Sr₂AgGaO₄ [P4/mmm, tetragonal], shear strain of +3% between the [110] and [001] directions by HSE06@PBE → calculated bandgap 2.85 eV
GaP [R-3m], +1.5% biaxial strain in the (0001) plane by DFT (LDA) → calculated bandgap 0.81 eV [experimental value: unstrained GaP (F-43m): band gap 2.26 eV (300 K)]
Fe [I4/mmm], +1.6% uniaxial strain along [100], other dimensions held by DFT-PBEsol → mean density of states in a window of roughly ±0.4 eV centred on E_F 1.365 states/eV per atom, largest on-site spin moment 1.607 Bohr magnetons [experimental value: unstrained Fe (γ (fcc), Fm-3m): ordered moment 0.7 μB (for Fe, approximate, metastable γ-Fe at low temperature)]
SiC₇ [P4̄3m, cubic], +0.8% (001) biaxial strain by MEAM (force field) (remark: without LO-TO splitting) → top zone-centre optical mode 1122 cm^-1
NbMoS3Se [P3m1], +1% uniaxial strain along [1-100] by PBE+D3(BJ) → mean density of states in a window of roughly ±0.2 eV centred on E_F 0.456 states/eV per atom, E(ε) − E(0) 0.892 meV atom⁻¹, stress along the uniaxial loading direction (positive for tension) 1.749 GPa
SnSb₂Te₄, 2D slab by DFT (LDA) → E_vac − E_CBM 4.26 eV
Cr₄GaTlC₂ [P6̄m2, hexagonal] by PET-OMat-S (machine-learned potential) → cell volume per atom 12.3 Å³/atom
ZrN [P6₃/mmc, hexagonal], shear strain of +1.5% between the [112̄0] and [0001] directions by DFT (LDA) → mean density of states in a window of roughly ±0.2 eV centred on E_F 0.272 states/eV per atom, E(ε) − E(0) 1.061 meV atom⁻¹, τ_shear 2.002 GPa
KLaCrO4 [Cmcm], Amm2 order with 78% unlike pairs by CHGNet 0.3.0 (machine-learned potential) (remark: doubtful: it relaxed to a cell whose proportions differ from the given one's by over 8%) → cell volume per atom 13.7 Å³/atom
Ba₂ZrTiO₆ [P4/mmm, tetragonal], +3% [110] uniaxial strain, lateral dimensions fixed by optB88-vdW (remark: doubtful) → electron band mass 0.72 m_0
baddeleyite-type NbNO [P21/c], +1.5% biaxial strain in the (001) plane by DFT-PBE → electron band mass 1.11 m_0
Pb₄SSe₂Te [R3m, rhombohedral], +0.5% (0001) biaxial strain by DFT (LDA) (remark: doubtful) → harmonic mean of the directional hole effective masses 0.119 m_0